Simulation summary

Sc3Pb (I4/mmm, No. 139) | r2SCAN | magnetic moment per atom 0.25 μ_B/atom
PtVO4 (Cmmm, No. 65) | HSE06 | calculated lowest direct bandgap 1.34 eV
Rb2AgVS4 (Fddd, No. 70) | r²SCAN+rVV10 | crystal density 3.46 g/cc | energy above the convex hull of competing phases -29 meV/atom | cohesive energy (E_coh) 3.88 eV per atom
K2SrF4 (Pbam, No. 55) | HSE06 | calculated lowest direct bandgap 8.11 eV | calculated band gap with SOC 8.09 eV
cesium metaphosphate (Pnma, No. 62) | HSE06 | calculated bandgap energy 6.54 eV
NaPrTe2 (R-3m, No. 166) | r²SCAN+rVV10 | mean atomic volume 33.3 Å3/atom [expt.: NaPrTe2 (Fd-3m): volume 33.19 Å³/atom (diffraction)]
CrFe3 (Pm-3m) | OFR2 | crystal density 8.47 g/cc | DOS at the Fermi level 0.91 per eV per atom
Y2NiRu3 (R-3m, No. 166) | r2SCAN | formation energy per atom -0.34 eV per atom
zirconium silicate (I41/amd, No. 141) | r2SCAN | elastic shear modulus 106 GPa | elastic modulus (E) 276 GPa [expt.: shear modulus 108.92 GPa (zircon, single crystal, 298 K, Hill average from single-crystal elastic constants, ultrasonic pulse), Young's modulus 207 GPa (zircon, ceramic, sintered, 5-15% porosity)]
ZrTi3C2 (R-3m, No. 166), double counting: fixed, bands: pbesol, kelvin: 600 | PBEsol+DMFT at 600 K with a fixed double counting, paramagnetic | DMFT spectral gap in the paramagnetic state 0.0 eV | mass renormalisation factor within DMFT 1.10 | Sommerfeld constant per formula unit calculated within DMFT 7.1 mJ/(mol K²) | largest long-time local moment (z component, paramagnetic DMFT) 0.10 Bohr magnetons | largest instantaneous local magnetic moment along one axis from DMFT 1.56 Bohr magnetons
(031)-oriented Pb4Ti2Sb2O13 surface (Imm2, No. 44) | r²SCAN+rVV10 (remark: perhaps lowered by a distortion) | surface energy σ 1.16 J/m^2
Sc2TeSe2 (C2/m, No. 12) | HSE06 | calculated bandgap energy 0.73 eV
ScHf2N3 (P-3m1, No. 164) | r2SCAN | crystal density 10.69 g/cc | energy above the convex hull of competing phases 12 meV/atom | DOS at the Fermi level 0.24 per eV per atom
Ca3(TeO3)2Br2 (C2/m) | r²SCAN+rVV10 | formation energy per atom -2.19 eV per atom
iron mononitride (F-43m, No. 216) | HSE06 | calculated bandgap energy 1.42 eV
(111)-oriented In3CrO6 surface (Ia-3, No. 206) | r2SCAN | ionization potential (IP) 5.16 eV
NbV2C (Cmcm) | r2SCAN | magnetic moment per atom 0.00 μ_B/atom
CdNi2O4 (I41/amd) | DFT (HSE06) | Eg (HSE06 starting point for G₀W₀) 1.58 eV
CoH6C4O6 (P21/c) | the RPA on the spins' coupling (on r²SCAN+U's orbitals) (remark: too small to rank the orders) | RPA energy gain of ferromagnetic over antiparallel alignment -4 meV per magnetic atom
(010)-oriented Hf3Fe2Si3 surface (Cmcm, No. 63), spin-paired calculation | PBEsol | electron work function 3.79 eV
gugiaite (Ca2BeSi2O7) | r2SCAN | elastic shear modulus 67 GPa | elastic modulus (E) 168 GPa
LiTaO2 (P63/mmc, No. 194) | r2SCAN | bulk modulus B0 176 GPa
CaSn4Te5 (I4/mmm) | G0W0 from HSE06 with spin-orbit coupling | E_inv (G0W0, negative for inverted bands) 0.74 eV | energy margin of the class assignment at the G0W0 level 0.74 eV
CdBe2Se3 (Fdd2, No. 43) | r2SCAN | formation energy per atom -0.83 eV per atom
(100)-oriented Li3Ni4SbO8 surface (C2/m, No. 12) | r2SCAN (remark: may be polar) | surface energy σ 1.14 J/m^2
K3Cu3P2 (R-3m) | HSE06 | calculated lowest direct bandgap 2.09 eV
Ti2VO5 (C2/c, No. 15) | r²SCAN+U | maximum on-site magnetic moment 2.02 Bohr magnetons | volume magnetization μ0M 0.00 T | energetic preference for ferromagnetism over the lowest-lying alternative ordering -4 meV per magnetic atom
C11b FeAl2 | r2SCAN | mean atomic volume 12.7 Å3/atom
BiSbTe3 (R3m, No. 160) | HSE06 | calculated lowest direct bandgap 0.48 eV | calculated band gap with SOC 0.06 eV
ScTi3N4 (Cmmm) | r2SCAN | magnetic moment per atom 0.00 μ_B/atom
MgGa2Te4 (I-4, No. 82) | AFQMC on cohesion (with the RPA's size correction) | cohesive energy from auxiliary-field quantum Monte Carlo 3.01 eV per atom | fraction of the cohesive energy due to electron correlation 44.9 %
Ti6GaSb (Pm-3) | PBEsol | formation energy per atom -0.37 eV per atom